{"formula": "MgSc₂HfO", "sg": "P4/mmm", "xc": "r2SCAN meta-GGA", "remark": "doubtful", "lattice constant c [Å]": 4.403, "mean distance from the Hf site to its 2 nearest neighbours [Å]": 2.202}
{"formula": "CsRb2ReO4", "sg": "I-4", "case": "-2.4% uniaxial strain along [110]", "xc": "DFT (PBEsol)", "lattice constant c [Å]": 8.304, "density [g/cm³]": 5.306, "mean distance to the nearest neighbour [Å]": 2.206, "shortest distance from O to its first shell of neighbours [Å]": 1.830, "longest distance from O to its first shell of neighbours [Å]": 1.834, "mean transverse strain [%]": 1.191}
{"formula": "ThFe₂Si₂", "sg": "I4/mmm", "case": "-1.2% axial strain in the [100] direction", "xc": "r2SCAN meta-GGA", "lattice constant c [Å]": 9.598, "density [g/cm³]": 8.577, "mean distance to the nearest neighbour [Å]": 2.429, "shortest distance from Fe to its first shell of neighbours [Å]": 2.260, "longest distance from Fe to its first shell of neighbours [Å]": 2.274, "mean transverse strain [%]": 0.378, "measured": "unstrained ThFe2Si2 (I4/mmm): a = 4.038, c = 9.82 Å (diffraction)"}
{"formula": "Bi₂Si₃O₉", "sg": "P6₃/m", "case": "+2.4% axial strain in the [1-100] direction", "xc": "r2SCAN meta-GGA", "lattice constant c [Å]": 9.437, "density [g/cm³]": 5.493, "mean distance to the nearest neighbour [Å]": 1.695, "shortest distance from Si to its first shell of neighbours [Å]": 1.612, "longest distance from Si to its first shell of neighbours [Å]": 1.652, "mean transverse strain [%]": -0.476}
{"formula": "TiAuAl", "sg": "P6₃/mmc", "case": "-0.75% (10-10) biaxial strain", "xc": "r2SCAN meta-GGA", "lattice constant c [Å]": 5.711, "density [g/cm³]": 9.363, "mean distance to the nearest neighbour [Å]": 2.648, "shortest distance from Al to its first shell of neighbours [Å]": 2.544, "longest distance from Al to its first shell of neighbours [Å]": 2.938, "strain normal to the (10-10) plane [%]": 0.601, "measured": "unstrained TiAuAl (InNi2 type, P63/mmc): a = 4.407, c = 5.829 Å (annealed at 500 C, quenched, X-ray powder diffraction)"}
{"formula": "Y₂Hg₂In", "sg": "P4/mbm", "case": "-1.5% (100) biaxial strain", "xc": "r2SCAN meta-GGA", "lattice constant c [Å]": 3.997, "density [g/cm³]": 9.171, "mean distance to the nearest neighbour [Å]": 2.973, "shortest distance from In to its first shell of neighbours [Å]": 3.060, "longest distance from In to its first shell of neighbours [Å]": 3.165, "strain normal to the (100) plane [%]": 1.815}
{"formula": "Co₄PtNi₄", "sg": "I4/mmm", "case": "+2.4% axial strain in the [100] direction", "xc": "r2SCAN meta-GGA", "lattice constant c [Å]": 3.507, "density [g/cm³]": 10.86, "mean distance to the nearest neighbour [Å]": 2.437, "shortest distance from Ni to its first shell of neighbours [Å]": 2.425, "longest distance from Ni to its first shell of neighbours [Å]": 2.662, "mean transverse strain [%]": -0.744}
{"formula": "CaWMnP₂", "sg": "I-4m2", "case": "-2% axial strain in the [100] direction", "xc": "DFT (PBEsol)", "lattice constant c [Å]": 10.67, "density [g/cm³]": 6.998, "mean distance to the nearest neighbour [Å]": 2.499, "shortest distance from W to its first shell of neighbours [Å]": 2.364, "longest distance from W to its first shell of neighbours [Å]": 2.372, "mean transverse strain [%]": 1.129}